Calculated properties

Within r2SCAN+rVV10, LiSrP (space group P63/mmc) is found to have a ΔHf of -1.16 eV atom⁻¹. Within HSE06, ZnCo2O4 (zinc cobaltite) (space group P4122) is found to have a calculated band gap of 2.44 eV. In the lab, ZnCo2O4 (Fd-3m) shows a band gap of 1.3 eV (film, x-ray photoemission and absorption with optical spectroscopy). NaBiTeSe (space group F-43m) was studied in phonons at Γ and the response to a field (r2SCAN+rVV10), where its static permittivity entered in the AMSET transport calculation equals 44.9 and its effective POP energy equals 18 meV. Within HSE06, Tl4MgTe7 (space group P-421m) is found to have a calculated band gap of 0.00 eV.